DFT results

In2Ga2AlSb5 [No. 160] / DFT (PBEsol) (remark: without LO-TO splitting) / top zone-centre optical mode 311 1/cm
CaWO4 (calcium tungstate) [No. 88], -1.5% axial strain in the [001] direction / DFT (PBEsol) (remark: without LO-TO splitting) / top zone-centre optical mode 906 1/cm [measured: unstrained CaWO4 (I41/a): highest zone-centre phonon 910 cm⁻¹ (spontaneous Raman)]
CdZn2S3 [No. 186] / r2SCAN meta-GGA (remark: without LO-TO splitting) / top zone-centre optical mode 345 1/cm
CaZnO2 [P4/mmm] / r2SCAN meta-GGA (remark: without LO-TO splitting) / top zone-centre optical mode 567 1/cm
InAlSb2 [P3m1], -0.75% biaxial strain in the (0001) plane / r2SCAN meta-GGA (remark: without LO-TO splitting) / top zone-centre optical mode 311 1/cm
CdZn5S4Se2 [No. 156] / Stillinger-Weber (force field) (remark: without LO-TO splitting) / top zone-centre optical mode 455 1/cm
HfNb2Mo3 [Cmmm] / MACE-MPA-0 (machine-learned potential) (remark: without LO-TO splitting) / top zone-centre optical mode 216 1/cm
LiMoOsGa [No. 216], cell parameters taken from LiMoOsAl / DFT (PBEsol) (remark: without LO-TO splitting) / top zone-centre optical mode 447 1/cm
wurtzite zinc telluride [No. 186] / HSE06 hybrid DFT (remark: without LO-TO splitting) / top zone-centre optical mode 176 1/cm [measured: ZnTe (zinc blende, F-43m): highest zone-centre phonon 177 cm⁻¹ (single crystal, 300 K, off-resonance Raman)]
PtPd2 [No. 164], (0001)-plane biaxial strain: +3% / HSE06 hybrid DFT (remark: without LO-TO splitting) / top zone-centre optical mode 194 1/cm
AgErTe2 [No. 166] / MACE-MPA-0 (machine-learned potential) (remark: without LO-TO splitting) / top zone-centre optical mode 123 1/cm
Zr2Ta2SiGe [Imma], -1% biaxial strain in the (001) plane / r2SCAN meta-GGA (remark: without LO-TO splitting) / top zone-centre optical mode 349 1/cm